Computed values

| Formula | Space group | Theory | Remark | Result | experiment |
|---|---|---|---|---|---|
| La2NSeF | #119 | r2SCAN meta-GGA | without LO-TO splitting | highest zone-center phonon 452 cm⁻¹ | - |
| LaAuSiH | #164 | r2SCAN meta-GGA | - | magnetic moment 0.0 μB per atom | - |
| ZnTe (zinc telluride) | #221 | r2SCAN+rVV10 | - | share of sunlight that a flat surface absorbs 25 %; plasmonic quality −ε1/ε2 at 633 nm 0.23; reflectance at 633 nm 57 %; transmittance of daylight through a film 10 nm thick 24 %; contrast of the reflectance between polarisations at 633 nm 0 points | - |
| SrBiO2I | #107 | HSE06 hybrid DFT | - | calculated least direct gap 3.15 eV; density 6.54 g/cm³; energy above competing phases 55 meV/atom | - |
| Li2MgTiO4 | I-4m2 | DD-r2SCANH | - | calculated band gap 4.3 eV | - |
| Al2SnS4 | #79 | HSE06 hybrid DFT | - | calculated least direct gap 2.74 eV | - |
| YbAu2In | Fm-3m | phonons alone in r2SCAN, at 300 K | - | mean free path of electrons at 300 K in r2SCAN 6.3 nm | - |
| RbTlH2S2 | #87 | a calculation of effective masses (r2SCAN on HSE06's structure, without spin-orbit coupling) | - | mean hole mass in r2SCAN 1.37 mₑ; density-of-states mass of the electrons 0.38 mₑ; electron mass in the lightest direction 0.33 mₑ; electron mass in the heaviest direction 0.42 mₑ; electrons' distance to the next band at their edge 0.90 eV; density-of-states mass of the holes 1.72 mₑ | - |
| TlGeSbO6 | #149 | r2SCAN meta-GGA | - | calculated least direct gap 1.39 eV | - |
| bcc iron | - | r2SCAN meta-GGA | - | volume 12 Å³ per atom | volume 11.70 Å³/atom (8 K, diffraction) |
| Na4Si3B3O12Cl | #218 | r2SCAN, of the electrons alone, at long wavelengths | - | birefringence 0.000; refractive index 1.535 | - |
| α-tin selenide | - | r2SCAN meta-GGA | - | least direct gap in r2SCAN, from whose bands the model starts 1.15 eV | smallest direct gap 1.07 eV (orthorhombic (GeS-type, Pnma), single crystal, 20 K, photoreflectance) |
| NaSbO2 (sodium antimonite) | #15 | r2SCAN+rVV10 with independent particles and HSE06's gap | - | electronic permittivity by independent particles 4.33; spread of the onset of absorption between polarisations 1.04 eV; limiting solar efficiency of a film 500 nm thick 10.4 %; absorption coefficient at 589 nm 0.00 per μm | - |
| NaThTeF3 | P3m1 | r2SCAN meta-GGA | - | magnetic moment 0.0 μB per atom | - |
| rock-salt YTe | Fm-3m | r2SCAN+rVV10 | - | density 6.20 g/cm³; energy above competing phases 34 meV/atom; cohesive energy 4.95 eV/atom; states at Fermi level 0.57 per eV per atom | - |
| full-Heusler Ru2VSi | - | DFT (PBEsol) | - | magnetic moment 0.0 μB per atom | - |
| Rb2ScInO4 | #10 | a calculation of effective masses (r2SCAN on HSE06's structure, without spin-orbit coupling) | - | hole mass in the lightest direction 1.96 mₑ; hole mass in the heaviest direction 3.75 mₑ; holes' distance to the next band at their edge 0.32 eV; electrons' least distance to the next band, among the states near their edge 0.74 eV; holes' least distance to the next band, among the states near their edge 0.00 eV | - |
| MgAgAl | #62 | r2SCAN meta-GGA | - | calculated band gap 0.0 eV | - |
| Cs2LiTlF6 | Fm-3m | r2SCAN meta-GGA | - | strongest infrared line 176 cm⁻¹; strength of the strongest infrared line 1229 km/mol per formula unit; strength per volume of all the infrared lines 13.97 km/mol per Å³; share of the strongest infrared line in the strength of all 52 %; highest vibration at Γ, without the longitudinal shift 431 cm⁻¹ | - |
| ZrGeSb | P4/nmm | anisotropic Eliashberg theory in PBEsol | - | superconducting temperature by anisotropic Eliashberg theory 0.0 K | - |
| half-Heusler NbRuSb | #216 | r2SCAN meta-GGA | - | density 8.96 g/cm³; cohesive energy 5.62 eV/atom | - |
| K2PdSe2 | #71 | r2SCAN+rVV10 | without LO-TO splitting | highest zone-center phonon 234 cm⁻¹ | - |
| LaNiCuGe2 | #119 | r2SCAN+rVV10 | - | formation energy -0.7 eV per atom | - |
| TiPd2Pt | #139 | linear response in PBEsol | - | electron-phonon coupling λ 0.13 | - |
| KGaCr2O8 | #12 | G0W0@r2SCAN (with r2SCAN's spin-orbit coupling added) | - | calculated least direct gap by G0W0 with spin-orbit coupling 4.74 eV; calculated excess of the least direct gap over the band gap by G0W0 with spin-orbit coupling 0.13 eV | - |
| GaP (gallium phosphide) | - | r2SCAN meta-GGA | - | bulk modulus 88 GPa | bulk modulus 89 GPa (cubic) |
| LuSi2 (lutetium disilicide) | #63 | r2SCAN meta-GGA | - | magnetic moment 0.0 μB per atom | - |
| Pt3Ga5Si | P3m1 | r2SCAN, from the optical spectrum | - | plasma energy of the free electrons 6.85 eV | - |
| LaAuSb2 | P4/nmm | r2SCAN meta-GGA | - | density 9.05 g/cm³; states at Fermi level 0.21 per eV per atom | - |
| CaB2C6 | #191 | r2SCAN, for the best-conducting or the mean polarisation | - | energy of the lowest plasmon for the best-conducting or the mean polarisation 3.45 eV | - |
| NaSnTeI | Pmm2 | derived from G0W0@r2SCAN | - | calculated band gap by G0W0 0.91 eV | - |
| LiDy2Rh2Bi2 | #115 | a learned potential, quasi-harmonic to first order, on a structure that the potential relaxed and DFT didn't | - | thermal expansion along c at 300 K by a learned potential 13.9 10⁻⁶/K | - |